Crystal  Symmetry  System  Method  Remark  Result  experiment
orthorhombic NiSn4  Ccce  -  DFT (PBE)  doubtful  density of states within about 0.2 eV of the Fermi level 0.371 states/eV per atom  -
tetragonal Sr3TiRuO7  I4mm  -1.5% biaxial strain in the (110) plane  DFT (PBEsol)  -  volume 12.5 Å³ per atom  -
trigonal MgZn2O3  P-3m1  at 12 GPa  GW (G0W0 from PBE)  -  computed smallest direct gap 3.631 eV  MgZn2O3 (alloy, P63mc): band gap 3.99 eV (film, optical transmission)
monoclinic NaHSeO4 (sodium hydrogen selenate)  P21/c  +2.4% uniaxial strain along [001], other dimensions held  DFT (PBE)  -  energy relative to the unstrained cell 0.599 meV/atom; uniaxial stress, positive in tension 0.717 GPa  -